{"formula": "monoclinic Li2Sr3Al2ON4", "sg": "P21/c", "case": "site: Sr1", "xc": "a calculation of Ce³⁺'s light (r2SCAN+U ΔSCF and a learned potential's force constants)", "Ce³⁺ emission bandwidth at 300 K (each of the two bands) [meV]": 235}
{"formula": "hexagonal BaGd3YSi3O13", "sg": "P63", "xc": "a calculation of Ce³⁺'s light (r2SCAN+U ΔSCF and a learned potential's force constants)", "Ce³⁺ emission bandwidth at 300 K (each of the two bands) [meV]": 340}
{"formula": "Sr3SiO5", "sg": "P4/ncc", "case": "site: Sr1", "xc": "a calculation of Ce³⁺'s light (PBEsol ΔSCF and a learned potential's force constants)", "Ce³⁺ emission bandwidth at 300 K (each of the two bands) [meV]": 225}
{"formula": "BaSrSF2", "sg": "P3m1", "xc": "a calculation of Ce³⁺'s light (r2SCAN+U ΔSCF and a learned potential's force constants)", "Ce³⁺ emission bandwidth at 300 K (each of the two bands) [meV]": 244}
{"formula": "LiGd2SiB3O10", "sg": "P21", "xc": "a calculation of Ce³⁺'s light (r2SCAN+U ΔSCF and a learned potential's force constants)", "Ce³⁺ emission bandwidth at 300 K (each of the two bands) [meV]": 206}